Simulation summary

Compound & Symmetry & System & Method & Remark & Result & experimental value \\
\hline
Mg$_{2}$Al$_{6}$N & Fm$\bar{3}$m, No. 225 & - & r2SCAN & - & DOS within ~0.2 eV of E$_{F}$ 0.426 states/eV per atom & - \\
MoN & Pnma & - & PBEsol & - & DOS within ~0.2 eV of E$_{F}$ 0.419 states/eV per atom; Hill shear modulus 229.5 GPa; E$_{Hill}$ 569.2 GPa; E − E(P63/mmc) -8.77 meV/atom; Poisson's ratio (Voigt–Reuss–Hill average) 0.240; speed of sound (longitudinal, polycrystalline) 8.506 km/s & MoN (P63mc): shear modulus 190 GPa (ultrasonic sound velocities) \\
TiNb$_{2}$Mo$_{3}$ & Cmmm, No. 65 & biaxial ε$_{∥}$ = +0.75%, (010) plane & BEEF-vdW & - & DOS within ~0.2 eV of E$_{F}$ 1.094 states/eV per atom; energy difference ΔE with respect to the unstrained lattice 0.887 meV/atom; mean in-plane stress σ$_{∥}$ (positive = tensile) 1.413 GPa & - \\
AgF3 & C2/m & - & r2SCAN+D3(BJ) & doubtful: a missing or small moment may come from starting with too little spin, or none & DOS within ~0.2 eV of E$_{F}$ 0.487 states/eV per atom & - \\
Nb$_{2}$W$_{3}$Pt & Cmmm, No. 65 & - & r2SCAN & - & DOS within ~0.2 eV of E$_{F}$ 0.961 states/eV per atom & - \\
RhCu$_{2}$Al$_{4}$ & Cmmm, No. 65 & biaxial ε$_{∥}$ = -2%, (001) plane & LDA & - & DOS within ~0.2 eV of E$_{F}$ 0.246 states/eV per atom & - \\
Heusler Co$_{2}$FeSi & - & [111] axis strained uniaxially by +1.5% & MGGAC & - & DOS within ~0.2 eV of E$_{F}$ 0.164 states/eV per atom; average v$_{F}$ 9.474 10⁵ m/s; spin polarization around the Fermi energy 71.33 %; highest spin magnetic moment among all atomic sites 3.133 Bohr magnetons & unstrained Co2FeSi (L2_1 full Heusler, Fm-3m): ordered moment 2.6 μB (for Fe, 300 K, XMCD at L2) \\
VWB$_{4}$ & Pmmm, No. 47 & under uniaxial strain of +2% in the [100] direction, other dimensions fixed & HISS+SOC & - & DOS within ~0.2 eV of E$_{F}$ 0.283 states/eV per atom; energy difference ΔE with respect to the unstrained lattice 6.978 meV/atom; longitudinal stress in uniaxial tension (+) or compression (−) 13.45 GPa & - \\
rock salt SiC & - & - & MS-B86bl & - & DOS within ~0.2 eV of E$_{F}$ 0.128 states/eV per atom; E − E(R3m) 759.0 meV/atom & - \\
CrB-type MnB & - & biaxial ε$_{∥}$ = -1.6%, (010) plane & r2SCAN & - & DOS within ~0.2 eV of E$_{F}$ 0.314 states/eV per atom; average v$_{F}$ 3.658 10⁵ m/s; spin polarization around the Fermi energy 6.70 %; highest spin magnetic moment among all atomic sites 2.156 Bohr magnetons & - \\
CrB3 & R-3m & on the lattice of WB3 & r2SCAN & doubtful: the average over energy may be far from the value at the Fermi level itself, and can even change the other way & DOS within ~0.2 eV of E$_{F}$ 0.424 states/eV per atom & - \\
TiPt$_{2}$Al & P4/mmm, No. 123 & - & rev-vdW-DF2 & - & DOS within ~0.2 eV of E$_{F}$ 0.729 states/eV per atom; average v$_{F}$ 3.494 10⁵ m/s & - \\
TaMoRu3Co3 & P-4m2, no. 115 & - & TPSS & - & DOS within ~0.2 eV of E$_{F}$ 0.902 states/eV per atom & - \\
Au$_{4}$InSb$_{3}$ & Cmmm, No. 65 & biaxial ε$_{∥}$ = +1.5%, (010) plane & LDA & - & DOS within ~0.2 eV of E$_{F}$ 0.451 states/eV per atom & - \\
TiSe$_{2}$ & P6$_{3}$mc, No. 186 & under an applied pressure of 3 GPa & HSE06+D3(BJ) & doubtful: the average over energy may be far from the value at the Fermi level itself, and can even change the other way & DOS within ~0.2 eV of E$_{F}$ 0.161 states/eV per atom & - \\
Nb8Fe & I4/mmm & - & PBEsol & - & DOS within ~0.2 eV of E$_{F}$ 0.935 states/eV per atom & - \\
PbCd$_{4}$S$_{5}$ & I4/mmm, No. 139 & same cell size and shape as PbCd$_{4}$Se$_{5}$ & HSE06 & - & DOS within ~0.2 eV of E$_{F}$ 0.020 states/eV per atom & - \\
Co$_{2}$PdCu$_{2}$ & C2/m, No. 12 & - & r2SCAN & - & DOS within ~0.2 eV of E$_{F}$ 0.652 states/eV per atom; spin polarization around the Fermi energy -57.00 %; highest spin magnetic moment among all atomic sites 1.913 Bohr magnetons & - \\
CaYSe$_{2}$ & R$\bar{3}$m, No. 166 & biaxial ε$_{∥}$ = +4.5%, (0001) plane & PBEsol & - & DOS within ~0.2 eV of E$_{F}$ 0.427 states/eV per atom; average v$_{F}$ 5.619 10⁵ m/s; energy difference ΔE with respect to the unstrained lattice 29.54 meV/atom; mean in-plane stress σ$_{∥}$ (positive = tensile) 4.301 GPa & - \\
LaTiFe$_{2}$Ge$_{2}$ & P$\bar{3}$m1, No. 164 & - & PBEsol & - & DOS within ~0.2 eV of E$_{F}$ 0.674 states/eV per atom & - \\
NbS$_{2}$ & R$\bar{3}$m, No. 166 & - & r2SCAN+D3(BJ) & - & DOS within ~0.2 eV of E$_{F}$ 0.616 states/eV per atom; average v$_{F}$ 4.373 10⁵ m/s; Hill shear modulus 23.54 GPa; E$_{Hill}$ 60.63 GPa; c$_{11}$ 157.3 GPa; c$_{12}$ 41.05 GPa & - \\
δ′-NbN & P63/mmc & - & LDA & - & DOS within ~0.2 eV of E$_{F}$ 0.211 states/eV per atom; average v$_{F}$ 4.441 10⁵ m/s & - \\
BaZn$_{2}$Bi$_{2}$ & I4/mmm, No. 139 & under uniaxial strain of +1.5% in the [110] direction, other dimensions fixed & PBEsol & - & DOS within ~0.2 eV of E$_{F}$ 0.269 states/eV per atom; longitudinal stress in uniaxial tension (+) or compression (−) 0.856 GPa & - \\
HfPdCo & I4mm, No. 107 & - & PBEsol+SOC & - & DOS within ~0.2 eV of E$_{F}$ 1.029 states/eV per atom; highest spin magnetic moment among all atomic sites 1.100 Bohr magnetons; maximum absolute local orbital moment 0.081 Bohr magnetons & - \\
BaBi2 & C2/m & - & r2SCAN+SOC & doubtful & DOS within ~0.2 eV of E$_{F}$ 0.413 states/eV per atom & - \\
V$_{8}$Re & I4/mmm, No. 139 & - & r2SCAN & - & DOS within ~0.2 eV of E$_{F}$ 1.311 states/eV per atom; Hill shear modulus 58.50 GPa; E$_{Hill}$ 160.8 GPa; c$_{11}$ 332.4 GPa; c$_{12}$ 160.1 GPa; c$_{13}$ 146.3 GPa & - \\
Ni$_{3}$AgCuGa$_{3}$ & Pmm2, No. 25 & - & TASK & - & DOS within ~0.2 eV of E$_{F}$ 0.442 states/eV per atom & - \\
La2HfRh4Ge3 & P-4m2 & +1% biaxial strain in the (100) plane & r2SCAN-L & - & DOS within ~0.2 eV of E$_{F}$ 0.528 states/eV per atom & - \\
V4AlSn & I422 & on the lattice of Ta4AlSn & r2SCAN+SOC & - & DOS within ~0.2 eV of E$_{F}$ 0.815 states/eV per atom & - \\
Sc$_{2}$CoGa & P4/mmm, No. 123 & - & WC & - & DOS within ~0.2 eV of E$_{F}$ 0.515 states/eV per atom; average v$_{F}$ 4.015 10⁵ m/s; spin polarization around the Fermi energy 13.91 %; highest spin magnetic moment among all atomic sites 0.735 Bohr magnetons & - \\
CrFeH & Pmma & +1.5% biaxial strain in the (100) plane & rVV10 & - & DOS within ~0.2 eV of E$_{F}$ 0.800 states/eV per atom & - \\
AlTe3 & Cmcm & on the lattice of ScTe3 & rev-vdW-DF2 & - & DOS within ~0.2 eV of E$_{F}$ 0.604 states/eV per atom & - \\